DFT results

Compound; Symmetry; Method; Remark; Volume [Å³/atom]; experiment
rhombohedral Hf2ZrS6; R-3; LDA; -; 20.7; -
monoclinic InGaPAs; Cm; GFN1-xTB (tight binding); -; 24.4; -
B1 TaC; -; r2SCAN+SOC; -; 11.1; volume 11.04 Å³/atom (diffraction)
orthorhombic SiGeO4; C222_1; r2SCAN; -; 14.3; -
orthorhombic WMoSe4; Pmmn; LDA; -; 19.8; -
tetragonal HfTiO4; I4_1md; PET-OMat-S+D3(BJ) (machine-learned potential); -; 11.5; -
trigonal Rb4WSeO6; P3; PET-OMat-S+D3(BJ) (machine-learned potential); -; 23.4; -
trigonal Se; P3_121; MACE-MPA-0+D3(BJ) (machine-learned potential); doubtful: it relaxed to a cell whose proportions differ from the given one's by over 8%; 28.7; volume 27.26 Å³/atom (diffraction)
InGaP2; Amm2; PBE; -; 23.5; -
AsP; R3m; MACE-MPA-0+D3(BJ) (machine-learned potential); doubtful: it relaxed to a cell whose proportions differ from the given one's by over 8%; 18.9; -
orthorhombic MoWSi2O8; Immm; PET-OMat-S (machine-learned potential); -; 10.0; -
tetragonal Al3AsSb2; I-4m2; LDA; doubtful; 26.3; -
monoclinic Hf2TaNbWC5; Cm; rev-vdW-DF2; -; 11.3; -
monoclinic MgCdSn2O6; Cm; LDA; -; 12.6; -
orthorhombic In4PAs3; Pmm2; PET-OMAD-S (machine-learned potential); -; 27.5; -
Al5As2PSb2; C2; MACE-MPA-0 (machine-learned potential); -; 25.0; -